Computed values

compound & space group & system & theory & result & experimental value \\
\hline
orthorhombic RbMn$_2$F$_6$ & No. 74 & - & r2SCAN+U & crystal density 3.52 g/cm^3; energy above the convex hull of competing phases 25 meV/atom & - \\
tetragonal CsAgCl$_2$ & No. 122 & - & r2SCAN & r2SCAN electronic dielectric constant 2.99 & - \\
hcp cobalt metal & - & - & r2SCAN & magnetic moment 1.75 μB/atom & saturation moment per atom 1.7 μB (bulk) \\
C14 MgIr$_2$ & - & - & r2SCAN & mean atomic volume 16.2 Å^3/atom & volume 16.17 Å³/atom (diffraction) \\
monoclinic LiAlVO$_3$ & No. 5 & - & r2SCAN & mean atomic volume 8.5 Å^3/atom & - \\
rhombohedral Ba$_2$AsI & No. 166 & - & r2SCAN+rVV10 & crystal density 4.80 g/cm^3; energy above the convex hull of competing phases -80 meV/atom; atomization energy per atom 4.00 eV atom⁻¹ & - \\
hexagonal LaNiTe & No. 194 & - & PBE & crystal density 7.61 g/cm^3; energy above the convex hull of competing phases 106 meV/atom; atomization energy per atom 4.77 eV atom⁻¹; electronic DOS g(E$_F$) 0.90 per eV per atom & - \\
rhombohedral Cs$_4$CaMg$_3$F$_{12}$ & No. 166 & - & r2SCAN & crystal density 4.32 g/cm^3; energy above the convex hull of competing phases -11 meV/atom; atomization energy per atom 4.60 eV atom⁻¹ & - \\
Rb2MnCl5 & P4/nmm & double counting: following, kelvin: 600 & PBEsol+DMFT at 600 K & magnetic-ion share of the DOS at whichever edge of that gap has the smaller share 43 % & - \\
rhombohedral RbBiIn$_2$O$_6$ & No. 148 & - & r2SCAN & modulus of elasticity in shear 24 GPa; tensile modulus 62 GPa & - \\
RbNaFe2O4 & Pc & - & PBE & crystal density 3.55 g/cm^3; energy above the convex hull of competing phases 29 meV/atom; atomization energy per atom 4.51 eV atom⁻¹ & - \\
tetragonal Ta$_5$OsB$_4$ & No. 83 & - & PBE & crystal density 15.32 g/cm^3; energy above the convex hull of competing phases 70 meV/atom; atomization energy per atom 8.05 eV atom⁻¹; electronic DOS g(E$_F$) 0.50 per eV per atom & - \\
orthorhombic MnGeTe$_2$ & No. 31 & - & r2SCAN+rVV10 & highest magnetic moment on any atom 4.15 Bohr magnetons; saturation magnetisation μ_0M_s 0.00 T; E(lowest non-FM order) − E(FM) -396 meV per magnetic atom & - \\
monoclinic Ac$_2$CuTcO$_6$ & No. 14 & - & r2SCAN & ΔH$_f$ -2.57 eV atom⁻¹ & - \\
monoclinic Mg$_2$TaN$_3$ & No. 12 & - & r2SCAN & magnetic moment 0.00 μB/atom & - \\
KNaO & Cmcm & - & r2SCAN+rVV10 & ΔH$_f$ -1.10 eV atom⁻¹ & - \\